compound & space group & case & lab value & method & remark & result \\
\hline
orthorhombic Mn₃V₂O₈ & - & - & bulk modulus 106 GPa (high-pressure X-ray diffraction to 12 GPa) & r2SCAN+U & - & K0 113 GPa \\
spinel Cd₂GeO₄ & - & (211) facet & - & r2SCAN & perhaps lowered by a distortion & surface energy σ 0.94 J m-2 \\
monoclinic chromium vanadium telluride (CrV₂Te₄) & Cm, #8 & - & - & r2SCAN+rVV10 & - & atomic volume 24.3 A^3/atom \\
orthorhombic intermetallic YCoNi & Imma, #74 & (121) facet & - & r2SCAN & - & surface energy σ 1.60 J m-2 \\
monoclinic yttrium silver bismuth sulfide (YAgBi₂S₅) & C2/m, #12 & - & - & HSE06 & - & computed smallest valence-to-conduction band separation at the same k-point 1.33 eV; volumetric mass density 5.90 g/cc; energy above the lowest-energy combination of other phases 66 meV atom⁻¹ \\
tetragonal silver cadmium gallium telluride (AgCdGaTe₃) & I-42d, #122 & (103) facet & - & r2SCAN+rVV10 & - & surface energy σ 0.42 J m-2 \\
BiSb3Se6 & Pmc21 & - & - & r2SCAN+rVV10 & - & atomic volume 28.1 A^3/atom \\
tetragonal HfGeO₄ & I4₁/a, #88 & - & - & r2SCAN & - & mean linear thermal expansion coefficient at 300 K within the full quasi-harmonic approximation (r2SCAN) 4.8 ppm/K; proportion of the positive part of the thermal expansion coefficient α at 300 K cancelled by phonons with Grüneisen parameter γ < 0, from the r2SCAN functional 0.00 % \\
cubic perovskite KSnCl₃ & - & - & - & r2SCAN+rVV10 & - & atomic volume 33.1 A^3/atom \\
hexagonal intermetallic CoRuGa & P6₃/mmc, #194 & - & - & OFR2 & - & atomic volume 12.6 A^3/atom \\
SrCu2Se2 & P-3m1 & - & - & r2SCAN & - & enthalpy of formation -0.98 eV per atom \\
YPt2B & P6222 & - & - & r2SCAN & - & atomic volume 16.3 A^3/atom \\
cubic ZrO2 & Fm-3m & (111) surface & - & r2SCAN & - & ionization energy 7.17 eV \\
ScGa3N4 & Cm & - & - & r2SCAN & - & volumetric mass density 5.31 g/cc; energy above the lowest-energy combination of other phases 135 meV atom⁻¹; cohesive energy 4.86 eV per atom \\
hexagonal potassium zinc arsenide (KZnAs) & P6₃/mmc, #194 & - & - & r2SCAN & - & enthalpy of formation -0.61 eV per atom \\
orthorhombic InO(OH) & Pmn2₁, #31 & (010) facet & - & r2SCAN+rVV10 & - & surface energy σ 1.08 J m-2 \\
pyrochlore Hg₂Ru₂O₇ & - & - & - & r2SCAN & - & maximum local moment m_max 1.30 μ_B; volume magnetization μ0M 0.00 T; magnetic energy difference ΔE = E_other − EFM (lowest-energy other order) -119 meV per magnetic atom \\
rhombohedral ordered PbTe₀.₅Se₀.₅ & R-3m, #166 & - & - & r2SCAN & - & rigidity modulus 27.5 GPa; elastic modulus (E) 69 GPa \\
hexagonal Sr₃(BO₃)P & P6₃/mmc, #194 & (10-13) facet & - & r2SCAN & may be polar & surface energy σ 0.92 J m-2 \\
tetragonal CuIn₃Sb₂Te₂ & P-4m2, #115 & - & - & HSE06 & - & computed band gap 0.56 eV \\
triclinic ordered Mg₀.₅Zn₁.₅V₂O₇ & P1, #1 & NM calculation & - & r2SCAN+U+rVV10 & - & atomic volume 12.9 A^3/atom \\
triclinic (CH₆N₃)(N₃O₄) & P-1, #2 & - & - & HSE06 & - & computed smallest valence-to-conduction band separation at the same k-point 3.97 eV \\
orthorhombic barium aluminum hydride (BaAlH₅) & Pna2₁, #33 & - & - & r2SCAN & - & K0 40 GPa \\
CuAsTe & Pnma & - & - & r2SCAN & - & atomic volume 24.7 A^3/atom \\
Ti3ON3 & I-43m & (310) surface & - & r2SCAN & - & surface energy σ 1.39 J m-2 \\
monoclinic AgAsO₂ & C2, #5 & - & - & HSE06 & - & computed smallest valence-to-conduction band separation at the same k-point 3.85 eV \\
tetragonal lead tin telluride (PbSnTe₂) & P4/mmm, #123 & (110) facet & - & r2SCAN+rVV10 & - & surface energy σ 0.34 J m-2 \\
tetragonal titanium tantalum silicide (Ti₂TaSi₂) & P4/mbm, #127 & double counting: fixed, bands: pbesol, kelvin: 600 & - & PBEsol+DMFT at 600 K with a fixed double counting, paramagnetic & - & Eg (DMFT, paramagnetic) 0.0 eV; DMFT quasiparticle mass enhancement m*/mb 1.10; Sommerfeld coefficient γ per formula unit from DMFT 6.0 mJ/(mol K²); largest long-lived local moment along one axis in paramagnetic DMFT 0.10 μ_B; highest DMFT-calculated instantaneous local moment along the quantization axis 1.62 μ_B \\
zinc-blende GaAs & - & - & volume 22.59 Å³/atom (diffraction) & r2SCAN+rVV10 & - & atomic volume 22.5 A^3/atom \\
cubic intermetallic Ti₂MnCu & Fm-3m, #225 & - & - & r2SCAN & - & atomic volume 13.6 A^3/atom \\
tetragonal Ca₂SbH & P4/nmm, #129 & - & - & diffusion Monte Carlo on cohesion (with LDA's fixed nodes) & - & DMC atomization energy per atom 3.17 eV per atom \\
monoclinic Ba₂(O₂)F₂ & C2/m, #12 & - & - & diffusion Monte Carlo on cohesion (with LDA's fixed nodes) & - & DMC atomization energy per atom 4.96 eV per atom \\